{"formula": "Li2Nb4O11", "sg": "R-3c, #167", "xc": "HSE06 hybrid DFT", "calculated smallest direct band-gap energy Eg,dir [eV]": 4.43, "calculated band gap with SOC [eV]": 4.12, "mass per unit volume [g/cm³]": 4.61, "E_compound − E_competing phases [meV per atom]": 42}
{"formula": "B2AsP", "sg": "Pmn2_1, #31", "xc": "PBEsol, with the gap widened to HSE06's", "ε∞ (scissor-corrected to the HSE06 gap)": 8.6, "static dielectric constant ε0 with a scissor correction to the HSE06 gap": 8.8}
{"formula": "PrNdTe2", "sg": "R-3m", "xc": "GGA-PBEsol", "f → unoccupied band transition energy within Hubbard-I [eV]": 4.5}
{"formula": "KZr5N6", "sg": "P-3m1, #164", "xc": "GGA-PBEsol", "phonon-limited resistivity along the most conductive direction at 300 K [μΩ-cm]": 32.60, "maximum-to-minimum directional resistivity ratio": 57.16, "phonon contribution to the electrical resistivity at 77 K (Ziman formula) [μΩ-cm]": 4.40, "relative temperature coefficient of the electron-phonon resistivity, d(ln ρ)/dT, at 300 K [% per K]": 0.429, "τ_Drude(300 K) [fs]": 5.4, "PBEsol plasma energy [eV]": 4.34}
{"formula": "Rb4O", "sg": "I4/mmm", "case": "(112) surface", "xc": "r2SCAN+rVV10", "surface energy [J/m2]": 0.16}
{"formula": "Rb6SnI8", "sg": "R-3", "xc": "HSE06 hybrid DFT", "calculated smallest direct band-gap energy Eg,dir [eV]": 3.89}
{"formula": "CaZn2In2", "sg": "I4/mmm, #139", "case": "(112) face", "xc": "r2SCAN meta-GGA", "surface energy [J/m2]": 0.69}
{"formula": "Ba2PtIn2BiAs2", "sg": "P3m1, #156", "case": "(0001) face", "xc": "r2SCAN+rVV10", "surface energy [J/m2]": 0.82}
{"formula": "Cs2WOF6", "sg": "Cm, #8", "case": "(001) face", "xc": "r2SCAN meta-GGA", "surface energy [J/m2]": 0.10}
{"formula": "InSbS", "sg": "C2/m, #12", "case": "(100) face", "xc": "r2SCAN+rVV10", "ionization potential (IP) [eV]": 5.38}
{"formula": "MgNiGeO4", "sg": "Imma", "xc": "r2SCAN+U+rVV10", "atomic volume [A^3/atom]": 9.9}
{"formula": "Ni13O14", "sg": "R-3, #148", "xc": "r2SCAN meta-GGA", "total magnetic moment per atom [Bohr magnetons per atom]": 0.00}
{"formula": "Ag2MgF8", "sg": "P2_1/c, #14", "xc": "r2SCAN meta-GGA", "bulk elastic modulus [GPa]": 33}
{"formula": "DyCuIn", "sg": "P-62m, #189", "xc": "r2SCAN meta-GGA", "ħω_p (r²SCAN) [eV]": 3.72, "r2SCAN resistivity of a square wire of width 8 nm at 300 K [μΩ-cm]": 18.9, "Ziman resistivity ρe-ph at T = 77 K (r²SCAN) [μΩ-cm]": 5.56, "Drude momentum relaxation time at T = 300 K calculated with r²SCAN [fs]": 12.9, "temperature coefficient of resistivity (TCR) due to electron-phonon scattering at 300 K, calculated with r2SCAN [% per K]": 0.345, "maximum-to-minimum directional resistivity ratio": 3.21}
{"formula": "Zn3BeSe4", "sg": "I-42m, #121", "case": "temperature: 300", "xc": "Boltzmann equation in r2SCAN", "average κL (r2SCAN, 300 K) [W m-1 K-1]": 15.2, "κ_lat along the lowest-conductivity axis (T = 300 K, BTE, r²SCAN) [W m-1 K-1]": 14.66, "max-to-min anisotropy ratio of the phonon thermal conductivity at 300 K from r²SCAN BTE calculations": 1.06, "mean ratio of phonon line width to phonon frequency at 300 K (DFT-BTE, r2SCAN) [%]": 0.66, "coherence fraction κC/(κP + κC) at 300 K from r2SCAN BTE calculations [%]": 0.70}
{"formula": "Ba6Mg12Bi11Sb", "sg": "P31m, #157", "case": "wavelength: 980, thickness: 1000, diameter: 20, bias: 1, gap: HSE06, bands: hse06", "xc": "HSE06, with r2SCAN's spin-orbit correction", "calculated photodiode Eg [eV]": 0.57}
{"formula": "AlAsO4", "sg": "P3221", "xc": "an optimally tuned hybrid (PBE-based, with a spin-orbit correction)", "calculated difference between the minimum direct gap and the fundamental gap with the optimally tuned hybrid functional [eV]": 0.07}
{"formula": "Gd2ReMnB4", "sg": "P21/m", "xc": "r2SCAN meta-GGA", "enthalpy of formation [eV/atom]": -0.47}
{"formula": "Y2SbTe4", "sg": "R-3m, #166", "xc": "vdW-DF-cx", "enthalpy of formation [eV/atom]": -0.83}
{"formula": "strontium germanate", "sg": "Pm-3m, #221", "case": "start: r²SCAN", "xc": "GW (G0W0@r2SCAN)", "calculated Eg [eV]": 2.57, "experiment": "band gap 2.8 eV (cubic perovskite)"}
{"formula": "CoAl5Te3O18", "sg": "Cmm2, #35", "xc": "r2SCAN meta-GGA", "enthalpy of formation [eV/atom]": -2.18}
{"formula": "Mg3Al13O2", "sg": "P4mm, #99", "xc": "r2SCAN meta-GGA", "atomic volume [A^3/atom]": 15.0}
{"formula": "CuGe2", "sg": "Fm-3m, #225", "xc": "r2SCAN meta-GGA", "atomic volume [A^3/atom]": 16.9}
{"formula": "zirconium monogermanide", "sg": "Cmcm, #63", "case": "spin-orbit: if heavy", "xc": "linear response in r2SCAN", "electron-phonon interaction constant λ": 0.25}